GGA-PBE run on intermetallic NbMo (Cmmm, No. 65), Vac_Nb^× defect, Mo-rich limit, 32-atom supercell finished: defect formation energy = 3.38 eV
r²SCAN run on Pd2InSb (palladium indium antimonide), film, in (100) orientation,, about 8 Å thick, orientation given in the ordered crystal's axes, with gold in place of the outermost indium finished: work function = 5.02 eV
DFT-LDA run on intermetallic MoAl2 (Cmmm, No. 65), (010) face, 12.1 Å thin film finished: work function = 4.55 eV
r²SCAN run on BaSrTi2O6 (barium strontium titanium oxide) (R3m, No. 160), Vac_Ti^× defect (site 2 of 2), 30-atom supercell, elemental reference states (remark: doubtful: it includes the strain energy of another functional's geometry) finished: defect formation energy = 14.82 eV
PBE+D4 run on MgZn7O8 (Pm), neutral O vacancy (site 3 of 8), 32-atom cell, from the pure elements (remark: doubtful: it includes the strain energy of another functional's geometry) finished: defect formation energy = 4.07 eV
DFT-LDA run on TaMoS2Se2 (P3m1, No. 156), Se_Mo^× defect, simulation box of 24 atoms finished: density of states within about 0.4 eV of the Fermi level = 0.503 states/eV per atom
GGA-PBEsol run on W3GeSi5 (Cm, No. 8), (010) face, 4.6 Å thin film finished: work function = 4.59 eV
SCAN run on HfTa2Ge4Si2 (P2, No. 3) finished: density of states within about 0.4 eV of the Fermi level = 0.244 states/eV per atom
GGA-PBEsol run on Sn3Si3CGe5 (P3m1, No. 156), Sb_Ge defect (site 3 of 5), 1 out of 15 finished: density of states within about 0.4 eV of the Fermi level = 0.178 states/eV per atom
WC run on intermetallic NiAl3 (P21/m, No. 11) (remark: doubtful: it includes the strain energy of another functional's geometry) finished: energy of formation = -0.24 eV per atom [experimental value: NiAl3 (orthorhombic, Pnma): formation enthalpy = -36 kcal/mol (298 K)]
GGA-PBEsol run on YSc2InN4 (yttrium scandium indium nitride) (I-4m2, No. 119), Vac_N^× defect (next to 1 In, 3 Sc and 2 Y), simulation box of 32 atoms (remark: doubtful) finished: net spin moment of the cell = 0.001 μB, largest spin moment on one atom = 0.000 μB
PET-OMAD-S (machine-learned potential) run on Mo, (110) face, 17.9 Å thin film finished: surface energy = 2.99 J/m² [experimental value: Mo (bcc, Im-3m): mean surface energy = 2.2 J/m²]
PET-OMAD-S (machine-learned potential) run on TiWCP (P-6m2), neutral P vacancy (next to 6 Ti), 32-atom cell, from the pure elements finished: defect formation energy = 2.67 eV
GGA-PBEsol run on intermetallic Co4Ag3Pd (R-3m, No. 166) finished: volume = 13.5 Å³ per atom
PW91 run on K2PbSiTe4 (C2/m, No. 12), Al_Si defect, 25% Al doping finished: density of states within about 0.4 eV of the Fermi level = 0.480 states/eV per atom
GGA-PBE run on BaYAs (I4/mmm), (100) surface, 6.7 Å film finished: mean distance to the nearest neighbour = 3.149 Å, distance between the film's outermost nuclei = 7.194 Å, shortest distance between two atoms = 2.836 Å
r²SCAN run on ilmenite CdSnO3 (R-3), neutral Sn vacancy, 30-atom cell, from the pure elements (remark: doubtful: it includes the strain energy of another functional's geometry) finished: defect formation energy = 11.35 eV
SevenNet-0 (machine-learned potential) run on intermetallic Ru3Co2NiAl6 (P-3m1, No. 164) finished: energy of formation = -0.69 eV per atom
PET-OMat-S (machine-learned potential) run on Ta4N5 (tantalum nitride) (I4/m, No. 87), (001) face, 4.3 Å thin film finished: surface energy = 1.23 J/m²
SCAN run on ZrTa2C3 (zirconium tantalum carbide) (P-3m1, No. 164), Mn_Zr defect, 1 out of 4 finished: density of states within about 0.4 eV of the Fermi level = 0.307 states/eV per atom, spin polarisation near the Fermi level = 12.67 %, net spin moment of the cell = 3.798 μB, largest spin moment on one atom = 3.434 μB
r²SCAN run on intermetallic NbWAl6 (Cmmm, No. 65) finished: lattice constant a = 5.383 Å, lattice constant b = 8.410 Å, lattice constant c = 5.388 Å
DFT-LDA run on ZrNBr (Pmmn), sheet, 2 layers finished: cleavage energy = 0.15 J/m²
GGA-PBE run on L10 FePd, Pd_Fe^× defect, (001)-oriented, in-plane biaxial strain of +1.2%, supercell size 32 atoms finished: mean outward shift of the defect site's first shell of neighbours = 0.031 Å, largest shift of a host atom = 0.044 Å
r²SCAN run on CoSb3 skutterudite, Vac_Sb^× defect, simulation box of 32 atoms finished: net spin moment of the cell = 1 μB, largest spin moment on one atom = 0.754 μB
DFT-LDA run on orthorhombic CaZrO3 (Pnma), (100) surface, 5.8 Å film finished: electron affinity = 1.95 eV
GGA-PBEsol run on Mg2ZnO3 (magnesium zinc oxide) (P-1, No. 2), Vac_Mg^× defect (site 1 of 2), simulation box of 24 atoms finished: mean outward shift of the defect site's first shell of neighbours = 0.114 Å, largest shift of a host atom = 0.132 Å
r2SCAN+rVV10 run on CuPt-ordered Ga0.5Al0.5As (R3m, No. 160) finished: theoretical band gap = 1.31 eV
GGA-PBEsol run on double perovskite Ba2YNbO6 finished: volume = 14.9 Å³ per atom [experimental value: volume = 14.99 Å³/atom (diffraction)]
DFT-LDA run on Al3NO3 (R-3m), Ge substituting for N, 1 in 4 (remark: doubtful: it includes the strain energy of another functional's geometry) finished: substitution energy = 9.79 eV
HSE run on AgCu3O2 (silver copper oxide) (R-3m, No. 166), (0001) face, 9.2 Å thin film finished: theoretical smallest direct gap = 2.168 eV
PBE+D3(BJ) run on WMoS2Se2 (P-6m2, No. 187), Bi_Mo defect, 1 out of 4 finished: lattice constant a = 3.324 Å, lattice constant c = 12.21 Å, mean distance from the doped site to its 6 nearest neighbours = 2.642 Å, change in volume per atom = 5.255 %
GGA-PBEsol run on intermetallic Ti4Pt4SnPb3 (P-43m, No. 215) finished: mean electron mass = 0.65 electron masses